First-principles data

When a two-dimensional (2D) nanosheet of TiSnSe4 in #10 (N = 4 layers) is calculated with DFT-LDA, the electron work function is 6.0 eV.

When the (11-20) surface plane of La2Ni2I in #187 (slab thickness = 4.1 Å) is calculated with DFT (PBEsol), the electron work function is 3.1 eV.

When the (11-20) surface plane of TaNbC2 in #187 (slab thickness = 6.0 Å) is calculated with DFT (PBE), the electron work function is 3.8 eV.

We ran DFT (PBEsol) on P substituting for Se (P_{Se}) (site 3 of 3) in a sheet of W2MoS3Se3 (11.1% P substitution) (remark: doubtful) and found that its electron work function is 5.5 eV.

We ran DFT (PBEsol) on the (111) surface plane of elemental iron in #225 (slab thickness = 5.9 Å) and found that its electron work function is 5.4 eV. As measured, Fe (Im-3m) has a work function of 4.81 eV ((111) face).

When a neutral vacancy on the Nd sublattice (V_{Nd}) in a sheet of NdLaTe6 (periodic cell with 32 atoms) is calculated with r2SCAN meta-GGA (remark: doubtful), the electron work function is 5.3 eV.

We ran DFT (PBE) on the (11-20) surface plane of 2H-metallic silver (slab thickness = 5.7 Å) and found that its electron work function is 4.2 eV. Experimentally, Ag (Fm-3m) has a work function of 4.26 eV (flagged relatively uncertain, photoemission).

We ran rev-vdW-DF2 on the (0001) surface of Pt2Si3 in P63/mmc (12.1 Å film) and found that its electron work function is 4.5 eV.

We ran PBE+D3(BJ) on a two-dimensional (2D) nanosheet of TlGaSSe in #156 (N = 4 layers) (remark: doubtful) and found that its electron work function is 4.4 eV.

When the (001) surface of SrSi2 in P4332 (8.1 Å film) is calculated with HSE06 hybrid DFT, the electron work function is 3.8 eV.

When the (010) surface of Zr2SiGe in P21/m (5.8 Å film) is calculated with DFT-LDA, the electron work function is 3.7 eV.

When the (111) surface of fluorite-type CoSi2 in Fm-3m (18.4 Å film) is calculated with DFT (PBE), the electron work function is 5.1 eV. Measurements on CoSi2 (Fm-3m) find a work function of 4.77 eV (photoemission in ultrahigh vacuum).

We ran DFT-LDA on a two-dimensional (2D) nanosheet of Zn2PBr in #156 (N = 3 layers) (remark: doubtful) and found that its electron work function is 4.3 eV.

We ran r2SCAN meta-GGA on the (010) surface plane of IrGe in #62 (slab thickness = 7.1 Å) and found that its electron work function is 4.8 eV.

We ran rev-vdW-DF2 on a sheet of GeBi2Se2Te2 in R3m (2 layers) (remark: doubtful) and found that its electron work function is 6.1 eV.

We ran r2SCAN meta-GGA on the (001) surface plane of Pt2Mo-type VNi2 (slab thickness = 15.0 Å) and found that its electron work function is 4.9 eV.

We ran DFT-LDA on a two-dimensional (2D) nanosheet of SrHfTe6 in #38 (1-layer) (remark: doubtful) and found that its electron work function is 5.3 eV.

When the (001) surface plane of YInN2 in #141 (slab thickness = 7.0 Å) is calculated with DFT-LDA (remark: doubtful: the k-points may have missed a band edge, or a crossing of bands), the electron work function is 4.2 eV.

When the (010) surface plane of PdNiSi2 in #31 (slab thickness = 10.9 Å) is calculated with DFT (PBE), the electron work function is 4.7 eV.

We ran r2SCAN meta-GGA on the (111) surface plane of NaTl-type LiZn (slab thickness = 14.0 Å) and found that its electron work function is 2.9 eV.

We ran DFT (PBEsol) on a (110) thin film of Au5Ag (≈8-Å-thick layer, film plane {210} in the underlying cubic frame) and found that its electron work function is 4.9 eV.

When a two-dimensional (2D) nanosheet of Hf3VSe8 in #12 (1-layer) is calculated with optB88-vdW (remark: doubtful), the electron work function is 5.5 eV.

When a two-dimensional (2D) nanosheet of MoReS4 in #12 (N = 5 layers) is calculated with DFT-LDA, the electron work function is 4.7 eV.

When a (10-10) thin film of elemental ruthenium (approximately 12 Å thick) is calculated with DFT (PBE), the electron work function is 4.8 eV.